First-principles data

r2SCAN+rVV10 predicts that the point defect Pb(Bi) in tetragonal Mg4Ag5Bi (#123) (substituted fraction x = 1/4) (remark: doubtful) has a density of states within about 0.4 eV of the Fermi level of 0.258 states/eV per atom.

vdW-DF-C09 predicts that the point defect Se(Sn)^0 (site 2 of 2) in trigonal TaSn3Se8 (#164) (36-atom simulation cell, with respect to the elemental phases) (remark: doubtful: it includes the strain energy of another functional's geometry) has a formation energy of 1.5 eV.

DFT-r2SCAN predicts that monoclinic La2FeRhGe4 (#6) has a lattice constant a of 4.262 Å, a lattice constant b of 4.178 Å, a lattice constant c of 9.210 Å, a density of 7.567 g/cm³, a mean distance to the nearest neighbour of 2.623 Å and a mean distance from Fe to its 4 nearest neighbours of 2.401 Å.

MS2 predicts that the point defect Au(Ru) in trigonal RuRh2Ga3 (#164) (with 25% gold) has a density of states within about 0.4 eV of the Fermi level of 0.323 states/eV per atom.

PBEsol+DMFT gives the (0 0 1) facet of westerveldite (FeAs) (film 5.9 angstroms in thickness) (remark: not the ground state) a largest lasting moment of a d shell in the paramagnet of 1.666 μB, a largest instantaneous moment of a d shell of 2.222 μB and a mass enhancement of the quasiparticles of 3.006.

r2SCAN+SOC predicts that the (11-20) surface of MgZnIn (P-6m2) (6.9 Å film) has a work function of 4.1 eV.

DFT-HSE06 gives monoclinic NaAsS2 (#15) a volume of 23 Å³ per atom. Measurements on NaAsS2 (P21/c) find a volume of 23.13 Å³/atom (diffraction).

HISS predicts that Sc10FeRu (P-1) has a volume of 22 Å³ per atom.

DFT-r2SCAN gives rhombohedral Mg2Ti3AlS8 (#166) a density of states within about 0.4 eV of the Fermi level of 0.400 states/eV per atom, a spin polarisation near the Fermi level of 95.22 % and a largest spin moment on one atom of 0.841 μB.

HISS gives the point defect Y(Ca) in orthorhombic CaTi2O4 (#63) (substituted fraction x = 1/6) (remark: doubtful: the cell isn't fully relaxed) a density of states within about 0.4 eV of the Fermi level of 0.105 states/eV per atom.

r2SCAN+rVV10 predicts that the point defect Pd(Zn) in monoclinic Ba2ZnO3 (#15) (substituted fraction x = 1/4) has a substitution energy of 3.2 eV.

PET-MAD-S 1.6 (machine-learned potential) predicts that the point defect v(Ge)^0 (site 1 of 3) in hexagonal ZrCr6Ge6 (#191) (39-atom simulation cell, with respect to the elemental phases) has a formation energy of 2.3 eV.

DFT-PBEsol gives the (1 0 0) facet of tetragonal BeZnGe2As4 (#82) (film 13.8 angstroms in thickness) a surface energy of 1.0 J/m².

DFT-r2SCAN predicts that the point defect v(Pd)^0 (14-fold site) in rhombohedral Pd3Au2In2 (#166) (28 atoms per supercell) has a mean outward shift of the defect site's first shell of neighbours of -0.023 Å and a largest shift of a host atom of 0.125 Å.

r2SCAN+rVV10 gives the (1 1 0) facet of monoclinic MgMnF4 (#15) (film 9.2 angstroms in thickness) a magnetic moment of 0.8 μB per atom.

rev-vdW-DF2 gives orthorhombic SrCa5Zn6 (#65) a density of states within about 0.4 eV of the Fermi level of 0.680 states/eV per atom.

DFT-HSE06 predicts that the (0 1 0) facet of monoclinic Ca3Ga4Al2 (#12) (film 6.6 angstroms in thickness) has a work function of 3.6 eV.

DFT-r2SCAN gives the point defect v(Ni)^0 in hexagonal CsNiBr3 (#194) (30-atom simulation cell, with respect to the elemental phases) a formation energy of 3.2 eV.

DFT-HSE06 gives the point defect Se(Te) in hexagonal Sc3As2Te (#194) (substituted fraction x = 1/8) a substitution energy of -0.7 eV.

DFT-r2SCAN gives trigonal InSnO3 (#162) a volume of 17 Å³ per atom.

GAM gives Bi substituting for Sb in MnSb2O6 (P-31m) (8.33% Bi) a net spin moment of the cell of 30 μB and a largest spin moment on one atom of 4.620 μB.

DFT-r2SCAN predicts that the point defect Ge(Al) in trigonal ZrNbAlC (#164) (substituted fraction x = 1/8) has a lattice constant a of 3.217 Å, a lattice constant c of 14.14 Å, a mean distance from the doped site to its 12 nearest neighbours of 3.068 Å and a change in volume per atom of -0.486 %.

DFT-HSE06 predicts that the point defect W(Mo) in monoclinic Sr2MoO5 (#12) (substituted fraction x = 1/4) has a theoretical widest gap near the Fermi level of 3.866 eV and a theoretical gap between filled and empty levels of 3.866 eV.

PET-OMat-S (machine-learned potential) gives tetragonal VRu4Si3 (#123) a volume of 13 Å³ per atom.

DFT (LDA) predicts that the point defect H(i)^0 in hexagonal NaGeP (#186) (24-atom simulation cell, with respect to the elemental phases) (remark: doubtful: it includes the strain energy of another functional's geometry) has a formation energy of 0.5 eV.

DFT-r2SCAN predicts that monoclinic Rh7Al3 (#12) has a density of states within about 0.2 eV of the Fermi level of 0.683 states/eV per atom.

TASK gives the point defect In(Zn) in rhombohedral Ca3ZnMnO6 (#167) (substituted fraction x = 1/4) (remark: not the ground state) a net spin moment of the cell of 13 μB and a largest spin moment on one atom of 3.285 μB.

DFT-r2SCAN gives the (11-20) facet of rhombohedral Cd4SnS4Se (#160) (film 5.8 angstroms in thickness) (remark: doubtful: the cell's symmetry or starting geometry may have kept it from a lower structure) a surface energy of 0.6 J/m².

OFR2 gives the (11-20) facet of rhombohedral RbNbCl6 (#166) (film 14.4 angstroms in thickness) an electron affinity of 5.1 eV.

DFT-PBEsol gives a neutral Co-on-Si antisite in UCo2Si2 (Fmmm) (30-atom cell) a density of states within about 0.4 eV of the Fermi level of 1.561 states/eV per atom, a spin polarisation near the Fermi level of 1.06 %, a net spin moment of the cell of 0.590 μB and a largest spin moment on one atom of 1.321 μB.

HSE06@PBE predicts that tetragonal NaLaSn2O6 (#123) has a theoretical band gap of 3.3 eV.

DFT-PBEsol gives TiNb5Al2C4 (P-3m1) a density of states within about 0.4 eV of the Fermi level of 0.290 states/eV per atom.